Calculated properties

* orthorhombic Lu2TlF7(100) surface (space group Cmmm, orthorhombic), film thickness 10.3 Å: r²SCAN ionization energy 8.06 eV
* Ti5Si3O (space group P63/mcm), neutral N interstitial, 36-atom cell, from the pure elements: MACE-MPA-0 (machine-learned potential) formation energy -0.30 eV
* cubic Y2PdGa (space group Fm-3m, cubic): optB88-vdW electronic DOS in a window of about ±0.2 eV centered on the Fermi energy 0.695 states/eV per atom, mean Fermi velocity ⟨vF⟩ 4.238 10⁵ m/s
* ScPdIn2 (space group Cmcm), (001) surface, 10.9 Å film: HSE12s (remark: doubtful: the differences between the cells may be largely numerical noise or rounding) E_vac − EF 3.98 eV
* orthorhombic ordered In0.4Ga0.2Al0.4N (space group F222, orthorhombic): HSE calculated band gap 2.12 eV
* ZrTiN (space group Pmmn), (010) surface, 10.3 Å film: GGA-PBEsol E_vac − EF 3.28 eV
* tetragonal Sr2CoAuN (space group P4/mmm, tetragonal), Ga dopant on an Au site, 1-in-6 replacement: r²SCAN cell parameter a 5.408 angstrom, cell parameter along the c axis 3.525 angstrom, ⟨dNN⟩ (dopant site, 14-fold coordination) 3.438 angstrom, change in cell volume per atom 0.398 %
* triclinic Y6Sb2AsTe3 (space group P-1, triclinic): HISS electronic DOS in a window of about ±0.4 eV centered on the Fermi energy 0.300 states/eV per atom
* monoclinic CdZn2STeSe (space group Cm, monoclinic): GGA-PBEsol cell volume per atom 24.8 Å³ per atom
* orthorhombic Ti5TaRu6(001) surface (space group Immm, orthorhombic), film thickness 19.5 Å: GGA-PBEsol E_vac − EF 4.54 eV
* monoclinic Sn2GeTe2Se2 (space group C2/m, monoclinic): HSE electronic DOS in a window of about ±0.4 eV centered on the Fermi energy 0.310 states/eV per atom, mixing energy relative to Sn2GeTe4 and Sn2GeSe4 in the C2/m structure 22.54 meV/atom
* InGa7TeSe7 (space group P3m1), Cl substituting for Se (site 3 of 7), 1 in 21: N12 (remark: doubtful: it includes the strain energy of another functional's geometry) substitution energy E_sub 0.89 eV
* cubic MgInBi (space group F-43m, cubic), neutral interstitial Mg, supercell size: 24 atoms: HSE (remark: doubtful) total spin magnetic moment of the cell 0.250 μB, largest on-site spin moment 0.010 μB
* τ-manganese aluminum, Ag dopant on a Mn site, 1-in-16 replacement: vdW-DF2 (remark: doubtful: it includes the strain energy of another functional's geometry) substitution energy E_sub 1.25 eV
* monoclinic NbRh(010) surface (space group P21/m, monoclinic), film thickness 13.6 Å: optPBE-vdW electronic DOS in a window of about ±0.2 eV centered on the Fermi energy 0.981 states/eV per atom
* hexagonal lithium antimonide (space group P63/mmc, hexagonal), neutral vacant Li site (11-fold site), biaxially strained by +2.4% in the (0001) plane, supercell of 24 atoms, antimony-rich: GGA-PBEsol formation energy 0.86 eV
* orthorhombic RbAgO2(100) surface (space group Cmcm, orthorhombic), film thickness 11.6 Å: r²SCAN CBM depth below vacuum 3.25 eV
* tetragonal PdAu3Cu4Sn4 (space group I4mm, tetragonal): GGA-PBEsol cell volume per atom 17.5 Å³ per atom
* hexagonal NbNi3(0001) surface (space group P63/mmc, hexagonal), film thickness 8.5 Å: HSE03 E_vac − EF 4.83 eV
* monoclinic ordered NbAs0.25P0.75 (space group Pm, monoclinic), Se dopant on an As site (site 2 of 2), 1-in-4 replacement: r²SCAN cell parameter a 6.746 angstrom, cell length b 3.366 angstrom, cell parameter along the c axis 12.02 angstrom, ⟨dNN⟩ (dopant site, 6-fold coordination) 2.620 angstrom, change in cell volume per atom -0.016 %
* tetragonal Ba3Mg2Zn (space group P4/mmm, tetragonal), Ga dopant on a Zn site, 1-in-4 replacement: HSE substitution energy E_sub -0.43 eV
* AlB2-type MgB2 (space group P6/mmm), Bi substituting for Mg, 12.5% Bi: HSE electronic DOS in a window of about ±0.4 eV centered on the Fermi energy 0.172 states/eV per atom
* trigonal CsHgAlF6 (space group P312, trigonal), neutral interstitial F, pure-element reservoirs, 27-atom supercell: SevenNet-l3i5 (machine-learned potential) formation energy -0.82 eV
* ilmenite-type zinc metastannate, Sc dopant on a Sn site, doped with 12.5% scandium: r2SCANh calculated maximum gap around the Fermi energy 2.920 eV, calculated ε(lowest unoccupied) − ε(highest occupied) 0.000 eV, total spin magnetic moment of the cell 1 μB, largest on-site spin moment 0.143 μB [lab value: undoped ZnSnO3 (R-3): band gap = 3.7 eV (powder, optical absorption)]